## wurtzite InP in P6$_{3}$mc, no. 186
PET-OMAD-S (machine-learned potential) results
volume per atom: 25.4 Å³/atom
measured: InP (F-43m): volume 25.03 Å³/atom (diffraction)

## Hf$_{4}$Zr$_{3}$N$_{7}$ in R$\bar{3}$m, no. 166, +1% uniaxial strain along [0001]
DFT-PBEsol results
lattice constant a: 3.185 Å
c: 55.38 Å
crystallographic density D$_{x}$: 11.12 g/cc
mean distance to the closest neighbouring atom: 2.245 Å
smallest first-neighbour distance of hafnium: 2.223 Å
maximum first-shell bond length around hafnium: 2.262 Å

## MgPtO$_{2}$ in R$\bar{3}$m, no. 166
PET-OMat-S (machine-learned potential) results
second-order elastic constant C$_{11}$: 210.9 GPa
second-order elastic constant C$_{12}$: 165.9 GPa
second-order elastic constant C$_{13}$: 120.3 GPa
second-order elastic constant C$_{33}$: 253.4 GPa
second-order elastic constant C$_{44}$: -153.7 GPa

## Cu$_{2}$O in Pn$\bar{3}$m, no. 224
PBE+D3(BJ) results
K$_{0}$: 122 GPa
measured: bulk modulus 111.96 GPa (298 K, adiabatic)

## SnSe, freestanding sheet, -1% biaxial strain in its plane
revPBE results
calculated smallest valence-to-conduction band gap at the same k-point: 1.099 eV

## ordered BaZr$_{0.5}$Ti$_{0.5}$O$_{3}$ in P4/mmm, no. 123
DFT-PBE results
volume per atom: 14.1 Å³/atom

## HfSe$_{2}$ in P4$_{2}$/nmc, no. 137
DFT-PBEsol results
crystallographic density D$_{x}$: 8.128 g/cc
mean distance to the closest neighbouring atom: 2.647 Å
lattice constant a: 4.551 Å
c: 6.635 Å
mean Hf-site bond distance (CN = 8): 2.827 Å
measured: HfSe2 (P-3m1): density 7.46 g/cm³

## InAlNSb in P3m1, no. 156
PBE+D3(BJ) results
heat of formation: -0.01 eV per atom

## W$_{2}$MoSi$_{6}$ in C222, no. 21, +1.6% uniaxial strain along [100]
PET-OMAD-S (machine-learned potential) results
volume per atom: 13.4 Å³/atom

## Ba$_{2}$ZrNbO$_{6}$ in P4/mmm, no. 123
SevenNet-0 (machine-learned potential) results
volume per atom: 14.9 Å³/atom

## ordered Hf$_{0.5}$Zr$_{0.5}$O$_{2}$ in P$\bar{4}$m2, no. 115
DFT-PBE results
lowest zone-center optical phonon frequency (negative if imaginary): 42.73 cm-1

## NaLiAl2O4 in Pc, +2% biaxial strain in the (100) plane, other dimensions held
DFT-PBE results
electron effective mass m*: 0.45 m₀

## YSc$_{2}$InN$_{4}$ in P2/m, no. 10
DFT-PBEsol results
electron effective mass m*: 0.27 m₀

## ordered CdS$_{0.75}$Se$_{0.25}$ in P3m1, no. 156, -1% biaxial strain in the (0001) plane
PET-OMat-S (machine-learned potential) results
E$_{strain}$: 1.439 meV atom⁻¹
⟨σ$_{∥}$⟩ (tension positive): -0.868 GPa

## YGaAlN$_{3}$ in Imm2, no. 44, on the lattice of InGaAlN3
revPBE results
harmonic average of the effective mass of holes over crystal directions: 0.505 m₀

## Ba$_{2}$AsTaS$_{6}$ in R$\bar{3}$, no. 148
DFT-PBE results
remark: doubtful
harmonic average of the effective mass of holes over crystal directions: 1.057 m₀